Simulation summary

DFT-r2SCAN predicts that RbZnBi in P63/mmc has a volume per atom of 36.2 Å³/atom.
DFT-r2SCAN gives Mg2MoB5 in Amm2 (no spin) an E_f of -0.03 eV atom⁻¹.
DFT-r2SCAN gives CrB₂ in R3̄m, No. 166 an incompressibility of 285 GPa. Experiment gives CrB2 (P6/mmm) a bulk modulus of 230 GPa (powder, high-pressure X-ray diffraction).
DFT-r2SCAN gives TiReP in Ima2, No. 46 a density ρ of 10.57 g/cc, a formation energy with respect to competing phases of -38 meV/atom, a cohesive energy of 6.12 eV atom⁻¹ and a density of states at the Fermi level of 0.39 per eV per atom.
DFT-r2SCAN predicts that CsRuF₃ in P4/mmm, No. 123 has an E_f of -2.00 eV atom⁻¹.
DFT-r2SCAN predicts that CaAuSn in Imm2, No. 44 has a volume per atom of 24.0 Å³/atom. Measurements on CaAuSn (Pnma) find a volume of 23.54 Å³/atom (diffraction).
DFT-HSE06 predicts that Sr₂TmNbO₆ in Imm2, No. 44 has a volume per atom of 14.2 Å³/atom.
DFT-r2SCAN gives Ca₃As₄ in Ibam, No. 72 a total magnetic moment per atom of 0.00 μ_B/atom.
r²SCAN+rVV10 predicts that NbCo2Pt in P4/mmm has a theoretical Eg of 0.00 eV.
PBEsol+DMFT at 600 K with a fixed double counting gives CoNiH₂ in R3̄m, No. 166 (double counting: fixed, kelvin: 600) a relative DMFT spectral weight of the magnetic ions at the poorer gap edge (taken as 0 for no gap or a gap set by a wide band) of 0.0 % and a DMFT lasting moment m averaged over the Co sites of 0.6 μB.
DFT-r2SCAN gives Ni₃CoO₄ in R3̄m, No. 166 an E_f of -1.14 eV atom⁻¹.
DFT-r2SCAN predicts that Ti₃Rh₂In₃ in P6̄2m, No. 189 has a shear modulus G of 63 GPa and an E-modulus of 163 GPa.
r²SCAN+rVV10 predicts that delafossite CuGaO₂ in R3̄m, No. 166 has a density ρ of 6.36 g/cc, a formation energy with respect to competing phases of -10 meV/atom and a cohesive energy of 4.77 eV atom⁻¹. Experiment gives it a density of 6.034 g/cm³ (X-ray).
r²SCAN+rVV10 fit to orders gives Rb2CrBr2Cl2 in Cmce a magnon bandwidth W from a fit to the energies of magnetic configurations of 122 meV and a Weiss temperature θ from a fit to spin-configuration energies of 473 K.
DFT-HSE06 gives K2NiF4-type Ba₂PbO₄ an E_f of -2.00 eV atom⁻¹.
DFT-PBE gives KBaInP₂ in Ima2, No. 46 a density ρ of 3.74 g/cc, a formation energy with respect to competing phases of 20 meV/atom and a cohesive energy of 3.05 eV atom⁻¹.
DFT-r2SCAN gives U2Re2Os in R-3m a density ρ of 19.19 g/cc, a cohesive energy of 6.86 eV atom⁻¹ and a density of states at the Fermi level of 1.25 per eV per atom.
DFT-r2SCAN gives manganochromite (MnCr₂O₄) a total magnetic moment per atom of 0.14 μ_B/atom. Experimentally, MnCr2O4 (Fd-3m) has a saturation moment per atom of 0.171 μB (spinel, net moment below Curie temperature, conical spiral structure).
DFT-PBEsol gives La2PtSi2 in C2/m a total magnetic moment per atom of 0.00 μ_B/atom.
DFT-r2SCAN predicts that Y3FeO6 in Amm2 has a theoretical Eg of 2.31 eV.
evGW0 from PBE gives AlSiCN in P3m1, No. 156 a lowest direct quasiparticle bandgap at the evGW₀ level of 5.29 eV.
r²SCAN+rVV10 gives Na₂H₂S₃O₁₀F₂ in P2₁2₁2, No. 18 a volume per atom of 12.7 Å³/atom.
r²SCAN+U gives Cr₂Si₄O₁₁ in P1, No. 1 a density ρ of 3.02 g/cc and a formation energy with respect to competing phases of 27 meV/atom.
DFT-r2SCAN gives Suzuki-type Na₆MnCl₈ a volume per atom of 23.2 Å³/atom. In the lab, it shows a volume of 23.59 Å³/atom (diffraction).